crystal & space group & case & theory & remark & volume [Å³ per atom] & experiment \\
\hline
GeNi4PtSi2 & Pmm2 & 1 + 1 superlattice & PET-OMat-S (machine-learned potential) & - & 12.4 & - \\
Br3Cl3Cs2Sn & R3m & 1 + 1 superlattice & PET-MAD-S 1.6 (machine-learned potential) & - & 34.4 & - \\
ordered HfW0.5Mo0.5Si2 & Pmm2 & - & PET-MAD-S 1.6 (machine-learned potential) & - & 16.3 & - \\
PtNiZn2 & Pmmm & - & GGA-PBEsol & - & 12.8 & - \\
SnPb3Se4 & R3m & - & PET-OMAD-S (machine-learned potential) & - & 28.1 & - \\
Sc2TaNbRu2Fe2 & Pma2 & 2 + 2 superlattice & GGA-PBEsol & - & 14.9 & - \\
Se4SnZr & Cmmm & - & GGA-PBEsol & - & 26.4 & - \\
α-MoSi2 & - & - & PET-OMAD-S (machine-learned potential) & - & 13.3 & volume 13.42 Å³/atom (diffraction) \\
NbWSe2S2 & P-6m2 & 2 + 2 superlattice & GFN1-xTB (tight binding) & - & 17.3 & - \\
WGeSi & I4mm & - & MACE-MPA-0 (machine-learned potential) & - & 14.4 & - \\
AlGeNi2 & P4/mmm & - & GGA-PBE & - & 12.4 & - \\
TaPbS2 & P63/mmc & - & PET-OMAD-S (machine-learned potential) & - & 21.3 & - \\
CoCu3Ni2 & P3m1 & - & EAM (force field) & - & 11.4 & - \\
LaZn2 & P6/mmm & - & r²SCAN & - & 22.9 & LaZn2 (Imma): volume 23.00 Å³/atom (diffraction) \\
Ag3Al3Li2 & Pmmm & 1 + 1 superlattice & GGA-PBEsol & - & 15.5 & - \\
Sc2TaNbO8 & Cmmm & 1 + 1 superlattice & r²SCAN & - & 11.9 & - \\
ordered Ba0.5Sr0.5Cd2As2 & P-3m1 & 1 + 1 superlattice & MACE-MPA-0 (machine-learned potential) & - & 27.4 & - \\
ordered CsCdBr1.5Cl1.5 & R-3m & 1 + 1 superlattice & PET-MAD-S 1.6 (machine-learned potential) & - & 31.4 & - \\
FeSTe & Pmn21 & - & MACE-MPA-0 (machine-learned potential) & doubtful: it relaxed to a cell whose proportions differ from the given one's by over 8% & 17.2 & - \\
FeGe2MnNi2 & P-3m1 & 1 + 1 superlattice & optB86b-vdW & - & 12.2 & - \\
ordered Mo0.5W0.5S1.5Se0.5 & P3m1 & 2 + 2 superlattice & GFN1-xTB (tight binding) & - & 17.7 & - \\
AgAuO4TlY & P-6m2 & 2 + 2 superlattice & SevenNet-0 (machine-learned potential) & - & 17.1 & - \\
ordered Si0.5Ge0.5 & Pmma & 1 + 1 superlattice & PET-OMat-S (machine-learned potential) & - & 22.0 & - \\
Ag2InTe4Y & P2221 & 2 + 2 superlattice & PET-OMat-S (machine-learned potential) & - & 36.3 & - \\
PbSSeSn & P4/mmm & - & GGA-PBE & - & 27.4 & - \\
Zn4S2TeSe & P-4m2 & 2 + 2 superlattice & GGA-PBE & - & 23.2 & - \\
Co2NiSi2Ti & P21/c & 2 + 2 superlattice & GGA-PBEsol & - & 11.8 & - \\
TiMoSiGe & P3m1 & 1 + 1 superlattice & WC & - & 15.2 & - \\
AgAu & P4/mmm & 1 + 1 superlattice & GGA-PBEsol & - & 16.8 & - \\
CoNiY & Imma & - & MACE-MPA-0 (machine-learned potential) & - & 15.4 & - \\
Mo2S2TeSe & P3m1 & 1 + 1 superlattice & PBE+D3(BJ) & - & 19.3 & - \\
rock-salt SrSe & Fm-3m & - & GGA-PBE & - & 31.3 & volume 30.23 Å³/atom (diffraction) \\